Compound & Space group & measured & Functional & Remark & Result \\
\hline
Ti$_{3}$Pb electrode on amorphous ZrO$_{2}$ & - & - & r²SCAN & a learned potential made the glass & Φ$_{m}$,vac (separated metal slab) 3.58 eV; work of separation W$_{sep}$ without relaxation 2.17 J/m^2 \\
Li$_{2}$CeP$_{2}$(0001) deposited on Ge(111) & - & - & r2SCAN+rVV10 with HSE06 band edges & - & valence band lineup (Li$_{2}$CeP$_{2}$ measured from Ge) -0.249 eV; conduction band lineup (Li$_{2}$CeP$_{2}$ measured from Ge) 0.516 eV \\
Si(100)/Bi$_{2}$O$_{3}$(10-1) & - & - & r2SCAN+rVV10 & - & ideal work of separation (W$_{sep}$) 1.39 J/m^2; shortest film–substrate distance 1.64 Å; interface dipole (ID) 1.63 eV \\
Sr(10-10)/InP(111)A, coincidence cell 2 & - & - & r2SCAN+rVV10 & - & shortest film–substrate distance 2.72 Å; interface dipole (ID) -2.23 eV \\
Ta(110) contact on TlSe(110) & - & - & r2SCAN+rVV10 with HSE06 band edges & this method failed a lab check: a barrier's change between two metals on one substrate & n-type Schottky barrier -0.00710 eV; p-type Schottky barrier 0.530 eV \\
LiNi$_{4}$Cd$_{8}$ & I4/mmm & - & r²SCAN & - & K$_{0}$ 84 GPa \\
PtSe$_{2}$(0001)/W$_{5}$Si$_{3}$(110) & - & - & r2SCAN+rVV10 & - & ideal work of separation (W$_{sep}$) 1.73 J/m^2; shortest film–substrate distance 2.56 Å; contact potential across the interface 0.247 eV \\
stannite Cu2HgSiTe4 & I-42m & - & r2SCAN+rVV10 & - & K$_{0}$ 57 GPa \\
FeCo(110)/Pb$_{2}$O$_{3}$(100) & - & - & r2SCAN+rVV10 & - & shortest film–substrate distance 1.87 Å; interface dipole (ID) 0.0114 eV \\
P4/mbm Ta3B2(100) on Imma SiB3(100) & - & - & r2SCAN+rVV10 with HSE06 band edges & this method failed a lab check: a barrier's change between two metals on one substrate & n-type Schottky barrier 0.574 eV; p-type Schottky barrier 1.62 eV \\
beta-elemental tin & I4$_{1}$/amd & volume 27.06 Å³/atom (298 K, diffraction) & r²SCAN & - & V/N 27.6 A^3/atom \\
ZnO/Cd$_{x}$Zn$_{1-x}$O (x = 0.125) heterojunction (substrate: GaN(0001)) & - & - & HSE06 + spin-orbit coupling & this method failed a lab check: barrier for holes & valence band lineup (ZnO measured from Cd$_{0.125}$Zn$_{0.875}$O) -0.0449 eV \\
TiGe & Pnma & TiGe (orthorhombic, Pmm2): density 5.86 g/cm³ & r²SCAN & - & density 6.28 g/cm^3; formation energy ΔE$_{cp}$ relative to the most competing phases 35 meV per atom; cohesive energy 4.91 eV/atom; density of states at the Fermi level 0.22 per eV per atom \\
monolayer Cu$_{2}$WS$_{4}$ stacked on monolayer phosphorene & - & - & HSE06 with r2SCAN's spin-orbit shift & - & calculated band gap of phosphorene 1.55 eV; calculated band gap of Cu$_{2}$WS$_{4}$ 2.48 eV \\
CuIr electrode on amorphous Al$_{2}$O$_{3}$ & - & - & r2SCAN with HSE06 band edges & a learned potential made the glass; doubtful & p-type Schottky barrier 3.85 eV \\
Ti$_{5}$Te$_{4}$(110)/CaO$_{2}$(001) & - & - & r2SCAN+rVV10 & - & shortest film–substrate distance 1.64 Å; interface dipole (ID) -1.86 eV \\
KPrS$_{2}$(10-14)/GeS(100), coincidence cell 2 & - & - & r2SCAN+rVV10 & - & ideal work of separation (W$_{sep}$) 0.499 J/m^2; shortest film–substrate distance 2.51 Å; interface dipole (ID) -0.767 eV \\
KZnF$_{3}$(100)/GaAs(100), coincidence cell 2 & - & - & r2SCAN+rVV10 & - & ideal work of separation (W$_{sep}$) 0.881 J/m^2; shortest film–substrate distance 1.94 Å; interface dipole (ID) 0.207 eV \\
Ag(100)/NaTmS$_{2}$(10-14), coincidence cell 2 & - & - & r2SCAN+rVV10 & - & shortest film–substrate distance 2.64 Å; interface dipole (ID) 0.928 eV \\
Zr(0001)/Ta$_{2}$C(0001) (anti-CdI2 structure) stack & - & - & r2SCAN+rVV10 & - & separation work 4.48 J/m^2; work of adhesion (limited to the metal's work of cohesion) 3.90 J/m^2; contact angle θ 0 deg; interfacial separation 2.57 Å \\
SiSe$_{2}$(110) deposited on KAlF$_{4}$(001) & - & - & r2SCAN+rVV10 with HSE06 band edges & - & valence band lineup (SiSe$_{2}$ measured from KAlF$_{4}$) 2.33 eV; conduction band lineup (SiSe$_{2}$ measured from KAlF$_{4}$) -4.71 eV \\
P63mc InN(10-10) on P63mc ZnO(11-20) & - & - & r2SCAN+rVV10 & - & ideal work of separation (W$_{sep}$) 1.56 J/m^2; shortest film–substrate distance 1.96 Å; interface dipole (ID) -0.278 eV \\
Pd$_{2}$Si(11-21)/ZnF$_{2}$(101) & - & - & r2SCAN+rVV10 & this method failed a lab check: work of separation & ideal work of separation (W$_{sep}$) 0.793 J/m^2 \\
monolayer GaTe on Mg(0001) & - & - & r2SCAN+rVV10 & - & ideal work of separation (unrelaxed) 0.255 J/m^2; interfacial spacing 3.49 Å; WF of the contact 3.91 eV; vacuum-level shift ΔE$_{vac}$ upon sheet adsorption 0.0463 eV \\